Simulation summary

We ran PBE+D3(BJ) on trigonal ordered MoS0.5SeTe0.5 (space group P3m1, #156) (+4.5% shear deformation between [11-20] and [0001]) (remark: without LO-TO splitting) and found that its highest zone-center phonon frequency is 425 cm⁻¹. We ran GFN1-xTB (tight binding) on a sheet of ZrS2 (+2% biaxial strain in its plane) (remark: without LO-TO splitting) and found that its highest zone-center phonon frequency is 267 cm⁻¹. When rhombohedral ordered Cd0.2Hg0.8Se0.2Te0.8 (space group R-3m, #166) is calculated with MACE-MPA-0 (machine-learned potential) (remark: without LO-TO splitting), the highest zone-center phonon frequency is 94 cm⁻¹. We ran DFT-LDA on hexagonal diamond silicon (space group P63/mmc, #194) (biaxially strained by +0.5% in the (10-10) plane) (remark: without LO-TO splitting) and found that its highest zone-center phonon frequency is 511 cm⁻¹. Experimentally, unstrained Si (4-layer polytype, P63/mmc) has a highest zone-centre phonon of 516 cm⁻¹ (powder, Raman at room temperature). We ran AM05 on L10 FeNi (space group P4/mmm, #123) (remark: without LO-TO splitting) and found that its highest zone-center phonon frequency is 309 cm⁻¹. We ran r²SCAN on tetragonal Ba2BiTaO6 (space group I4/m, #87) (uniaxially strained by +2.4% along [001]) (remark: without LO-TO splitting) and found that its highest zone-center phonon frequency is 764 cm⁻¹. When wurtzite lithium fluoride is calculated with PET-MAD-S 1.6 (machine-learned potential) (remark: without LO-TO splitting), the highest zone-center phonon frequency is 520 cm⁻¹. In experiments on LiF (Fm-3m), the highest zone-centre phonon is 305.2 cm⁻¹. When tetragonal CoNiAl2 (space group P4/mmm, #123) (at a pressure of 1.5 GPa) is calculated with GGA-PBE (remark: without LO-TO splitting), the highest zone-center phonon frequency is 374 cm⁻¹. When zinc-blende ZnS (space group F-43m) is calculated with PET-OMAD-S (machine-learned potential) (remark: without LO-TO splitting), the highest zone-center phonon frequency is 278 cm⁻¹. In experiments on ZnS (F-43m), the highest zone-centre phonon is 278 cm⁻¹ (at 16 K, by Raman scattering). We ran MACE-MPA-0 (machine-learned potential) on tetragonal MoCoSi2 (space group P4/mmm, #123) (remark: without LO-TO splitting) and found that its highest zone-center phonon frequency is 318 cm⁻¹. When trigonal Ta2Ru2CN3 (space group P3m1, #156) is calculated with MACE-MPA-0 (machine-learned potential) (remark: without LO-TO splitting), the highest zone-center phonon frequency is 545 cm⁻¹. We ran PET-OMAD-S (machine-learned potential) on an isolated sheet of gallium nitride (GaN) (remark: without LO-TO splitting) and found that its highest zone-center phonon frequency is 725 cm⁻¹. We ran GGA-PBEsol on hexagonal HfTe (space group P-6m2, #187) (remark: without LO-TO splitting) and found that its highest zone-center phonon frequency is 187 cm⁻¹. When Pb5HgS6 (space group P-6m2) is calculated with DFT-LDA (remark: without LO-TO splitting), the highest zone-center phonon frequency is 273 cm⁻¹. When trigonal Sn3Ge2Si (space group P3m1, #156) is calculated with PET-OMat-S (machine-learned potential) (remark: without LO-TO splitting), the highest zone-center phonon frequency is 349 cm⁻¹. When Pb2ZnH6 (space group I4/mmm) is calculated with GGA-PBEsol (remark: without LO-TO splitting), the highest zone-center phonon frequency is 1309 cm⁻¹. When tetragonal Ru4PtNi3 (space group P4/mmm, #123) is calculated with PET-OMat-S (machine-learned potential) (remark: without LO-TO splitting), the highest zone-center phonon frequency is 234 cm⁻¹. We ran PET-OMat-S+D3(BJ) (machine-learned potential) on trigonal CaMg2As2 (space group P-3m1, #164) ((0001)-plane biaxial strain: +1.6%, cell clamped out of plane) (remark: without LO-TO splitting) and found that its highest zone-center phonon frequency is 273 cm⁻¹. We ran GGA-PBEsol on orthorhombic NaSi2N3 (space group Cmc21, #36) (uniaxially strained by -2.4% along [010]) (remark: without LO-TO splitting) and found that its highest zone-center phonon frequency is 1099 cm⁻¹. When FePt2Ni (space group P3m1) is calculated with EAM (force field) (remark: without LO-TO splitting), the highest zone-center phonon frequency is 293 cm⁻¹. We ran r²SCAN on an isolated sheet of bismuth triiodide (BiI3) (remark: without LO-TO splitting) and found that its highest zone-center phonon frequency is 148 cm⁻¹. When AlB2-type ScB2 (space group P6/mmm) is calculated with GGA-PBE (remark: without LO-TO splitting), the highest zone-center phonon frequency is 769 cm⁻¹. We ran PET-OMat-S (machine-learned potential) on CsCl-type cobalt monosilicide (space group Pm-3m, #221) (remark: without LO-TO splitting) and found that its highest zone-center phonon frequency is 265 cm⁻¹. When CoSi (B20 cubic, P213) is measured, the highest zone-centre phonon is 423.4 cm⁻¹ (single crystal, 40 K, inelastic neutron scattering). When Sr3ZrRuO7 (space group I4mm) is calculated with SevenNet-0 (machine-learned potential) (remark: without LO-TO splitting), the highest zone-center phonon frequency is 635 cm⁻¹. We ran PBE+D3(BJ) on trigonal selenium (Se) (space group P3121, #152) (biaxially strained by +3% in the (0001) plane) (remark: without LO-TO splitting) and found that its highest zone-center phonon frequency is 208 cm⁻¹. In the lab, unstrained Se (trigonal, P3121) shows a highest zone-centre phonon of 237 cm⁻¹ (A1 Raman). We ran GFN1-xTB (tight binding) on Ga3Al3P5Sb (space group P3m1) (remark: without LO-TO splitting) and found that its highest zone-center phonon frequency is 458 cm⁻¹. When La3LiAu2O6 (space group C2/m) is calculated with MACE-MPA-0 (machine-learned potential) (remark: without LO-TO splitting), the highest zone-center phonon frequency is 597 cm⁻¹. We ran PET-OMat-S (machine-learned potential) on RhCo4Ni (space group Cm) (remark: without LO-TO splitting) and found that its highest zone-center phonon frequency is 286 cm⁻¹. We ran PET-OMat-S (machine-learned potential) on tetragonal ordered Ta0.5Nb0.5Co3 (space group P4/mmm, #123) (remark: without LO-TO splitting) and found that its highest zone-center phonon frequency is 246 cm⁻¹. When MgGeO3 (space group R32) is calculated with GGA-PBE (remark: without LO-TO splitting), the highest zone-center phonon frequency is 684 cm⁻¹. Experimentally, MgGeO3 (R-3) has a highest zone-centre phonon of 722 cm⁻¹ (powder, Raman and infrared spectroscopy). When trigonal Al3P2As (space group P3m1, #156) (+1.5% uniaxial deformation along [0001], cell otherwise fixed) is calculated with DFT-LDA (remark: without LO-TO splitting), the highest zone-center phonon frequency is 431 cm⁻¹. We ran GGA-PBEsol on MnP-type nickel monosilicide (space group Pnma, #62) (remark: without LO-TO splitting) and found that its highest zone-center phonon frequency is 410 cm⁻¹. In experiments on NiSi (Pnma), the highest zone-centre phonon is 398 cm⁻¹ (film, Raman scattering at room temperature).